Simulation summary

## Au2CrO2 (P-3m1)
MS-PBEl results
volume: 13 Å³/atom

## HfMoGe (Pnma)
BLYP results
density of states within about 0.4 eV of the Fermi level: 0.497 states/eV per atom

## Y2Ru3Pt (R-3m)
r2SCAN meta-GGA results
density of states within about 0.2 eV of the Fermi level: 0.629 states/eV per atom
shear modulus (Hill average): 62.15 GPa
Young's modulus (Hill average): 167.1 GPa
elastic constant C11: 270.0 GPa
elastic constant C12: 174.8 GPa
elastic constant C13: 113.3 GPa

## InS (Pnnm)
DFT-LDA results
remark: doubtful: it relaxed to a cell whose proportions differ from the given one's by over 8%
volume: 22 Å³/atom
observed: volume = 23.29 Å³/atom (diffraction)

## LaAuIn5 (P4/mmm)
SevenNet-l3i5 (machine-learned potential) results
energy of formation: -0.4 eV/atom

## AgTlGeF6 (P312)
SevenNet-l3i5 (machine-learned potential) results
lowest optical phonon at the zone centre (negative if imaginary): 20.58 cm⁻¹

## Ba2FeO2F2 (I4/mmm)
PET-OMat-S (machine-learned potential) results
lowest optical phonon at the zone centre (negative if imaginary): 85.50 cm⁻¹

## InGa6As5Sb2 (Imm2), +1% (001) biaxial strain
r2SCAN meta-GGA results
longest distance from As to its first shell of neighbours: 2.626 Å
strain normal to the (001) plane: -0.904 %